With DFT (PBEsol), we obtain for VSrF<sub>6</sub> [R-3m] (spins alternating (0001) planes) a net magnetic moment μ of 0.00 μ_B/atom. Calculations on CdBa<sub>5</sub> [C2/m] with SOGGA yield an enthalpy of formation of -0.08 eV atom⁻¹. With hybrid DFT (HSE06), we obtain for AlYO<sub>2</sub>S [P4mm] (-2.4% biaxial strain in the (001) plane) an ε<sub>zz</sub> (z normal to the (001) plane) of 1.657 %. Calculations on PtIrBa<sub>2</sub>Se<sub>6</sub> [Fm-3m] with DFT (LDA) yield a DOS within ~0.2 eV of E<sub>F</sub> of 1.126 states/eV per atom. Calculations on Hf<sub>2</sub>MgN [C2/m] with DFT (r2SCAN) yield a ρ of 9.626 g/cm^3, a ⟨d<sub>NN</sub>⟩ of 2.466 Å, a unit-cell parameter a of 5.560 Å, a cell length b of 3.210 Å, a c-axis lattice parameter of 7.862 Å and an angle β between the conventional lattice vectors a and c of 103.6 °. With DD-RSH-CAM, we obtain for C<sub>18</sub>H<sub>16</sub>N<sub>2</sub>O<sub>4</sub> [P-1] a calculated E<sub>gap</sub> of 4.85 eV. Calculations on C<sub>16</sub>H<sub>4</sub>Br<sub>4</sub>N<sub>4</sub> [P-1] (+3.6% biaxial strain in the (100) plane) with HSE06+D3 yield a unit-cell parameter a of 5.861 Å, a cell length b of 6.301 Å, a c-axis lattice parameter of 11.77 Å, a ρ of 2.288 g/cm^3, a ⟨d<sub>NN</sub>⟩ of 1.339 Å and a d<sub>min</sub>(Br–first shell) of 1.873 Å. With r²SCAN+rVV10, we obtain for MnLiRb<sub>2</sub>H<sub>6</sub> [P-3m1] an enthalpy of formation of -0.31 eV atom⁻¹. Calculations on HgZnCuBSe<sub>4</sub> [I-4] (-1% uniaxial strain along [100]) with DFT (PBEsol) yield a calculated E<sub>gap</sub> of 0.32 eV. Calculations on Ag<sub>2</sub>YbLiSb<sub>2</sub> [P-3m1] (+3% biaxial strain in the (0001) plane) with SevenNet-l3i5 (machine-learned potential) yield an energy relative to the unstrained structure of 10.74 meV/atom and a mean in-plane stress σ<sub>∥</sub> (positive = tensile) of 2.396 GPa. With DFT (LDA), we obtain for Ga<sub>2</sub>La [P6/mmm] (+1% uniaxial strain along [1-100]) a DOS within ~0.2 eV of E<sub>F</sub> of 0.600 states/eV per atom, a ⟨v<sub>F</sub>⟩ of 4.246 10⁵ m/s, an energy relative to the unstrained structure of 1.055 meV/atom and a uniaxial stress (tension positive) of 1.491 GPa. Calculations on CuAuPd<sub>6</sub> [P4/mmm] (-2.4% uniaxial strain along [001]) with DFT (PBEsol) yield an energy relative to the unstrained structure of 2.682 meV/atom and a uniaxial stress (tension positive) of -2.240 GPa. Calculations on ZnBa<sub>2</sub>SeO<sub>6</sub> [Fm-3m] (+1.2% uniaxial strain along [001]) with BEEF-vdW yield a volume per atom of 13.3 Å^3/atom. Calculations on AlTaTi [P6<sub>3</sub>/mmc] with EAM (force field) yield a Hill shear modulus of 26.52 GPa, an E<sub>Hill</sub> of 73.80 GPa, a C<sub>11</sub> of 157.9 GPa, a C<sub>12</sub> of 94.28 GPa, a C<sub>13</sub> of 70.58 GPa and a C<sub>33</sub> of 236.7 GPa. Calculations on InB7P6As2 [P3m1] (+1.6% biaxial strain in the (0001) plane, other dimensions held) with r²SCAN+D3(BJ) yield a DOS within ~0.4 eV of E<sub>F</sub> of 0.109 states/eV per atom, an energy relative to the unstrained structure of 7.859 meV/atom and a mean in-plane stress σ<sub>∥</sub> (positive = tensile) of 5.811 GPa. Calculations on GaIn<sub>2</sub>Mg<sub>3</sub>Ca<sub>3</sub> [P-62m] with r²SCAN+SOC yield a volume per atom of 26.3 Å^3/atom. Calculations on LaSnO [P4/nmm] with MACE-MPA-0 (machine-learned potential) yield a C<sub>44</sub> of 7.70 GPa, a Poisson's ratio ν<sub>H</sub> in the Hill approximation of 0.362, an isotropic aggregate V<sub>P</sub> of 3.705 km s⁻¹, a transverse sound velocity v<sub>t</sub> of the polycrystalline aggregate of 1.722 km s⁻¹ and a Debye temperature from elastic constants of 202.8 K. With MS-PBEl, we obtain for GaIn<sub>2</sub>P<sub>3</sub> [Immm] (on the lattice of In2GaAs3) a DOS within ~0.2 eV of E<sub>F</sub> of 0.602 states/eV per atom. With PET-OMat-S (machine-learned potential), we obtain for Pb<sub>3</sub>Ge<sub>3</sub>Si<sub>2</sub> [R3m] a frequency of the lowest Γ-point optical mode (negative values denote imaginary frequencies) of 12.54 1/cm. Calculations on HfCo2P2 [P-3m1] with DFT (PBEsol) yield a calculated E<sub>gap</sub> of 0.00 eV. Calculations on Ti<sub>3</sub>Si [Cmcm] with PET-OMat-S (machine-learned potential) yield a volume per atom of 15.6 Å^3/atom. With MACE-MPA-0 (machine-learned potential), we obtain for WMnFeAl [F-43m] a bulk elastic modulus of 218 GPa. With DFT (PBEsol), we obtain for BeHg3TeS3 [Amm2] a median energy of optical transitions of 3.301 eV. Calculations on CoMoNbTi [Imm2] with DFT (r2SCAN) yield a bulk elastic modulus of 197 GPa. Experiment gives unstrained NbS (P-6m2) a volume of 15.55 Å³/atom (diffraction). With DFT (r2SCAN), we obtain for niobium(II) sulfide [P-6m2] (+1.5% biaxial strain in the (0001) plane) a volume per atom of 15.9 Å^3/atom. With DFT (LDA), we obtain for AgBC<sub>4</sub>PN<sub>3</sub> [R3m] a calculated minimum direct energy gap of 3.944 eV. Calculations on AlRu<sub>3</sub>Cr<sub>2</sub> [P4/mmm] with WC yield a net magnetic moment μ of 0.49 μ_B/atom. With vdW-DF2, we obtain for NiCoGe<sub>2</sub>Si<sub>2</sub> [R3m] (+3% biaxial strain in the (0001) plane) a DOS within ~0.2 eV of E<sub>F</sub> of 0.301 states/eV per atom. Calculations on Sn<sub>3</sub>P<sub>4</sub> [P-43m] (-0.8% biaxial strain in the (111) plane) with DFT (PBEsol) yield a harmonic mean of the directional hole effective masses of 0.358 m_e, a median energy of optical transitions of 2.986 eV, an energy relative to the unstrained structure of 1.222 meV/atom and a mean in-plane stress σ<sub>∥</sub> (positive = tensile) of -0.887 GPa. Calculations on Cu<sub>7</sub>Ni<sub>3</sub> [C2/m] with PET-OMat-S (machine-learned potential) yield a frequency of the lowest Γ-point optical mode (negative values denote imaginary frequencies) of 99.77 1/cm. Calculations on L21 AlCo<sub>2</sub>Ta (-0.5% biaxial strain in the (001) plane) with PBEsol+DMFT yield a largest persistent d-electron local moment in the paramagnet of 0.478 μB, a max. d-shell μ<sub>inst</sub> of 1.451 μB and a quasiparticle mass renormalization of 1.846. Calculations on Cu<sub>2</sub>CaO<sub>2</sub> [I4<sub>1</sub>/amd] (on the lattice of SrCu2O2) with mBJ yield a calculated minimum direct energy gap of 1.861 eV.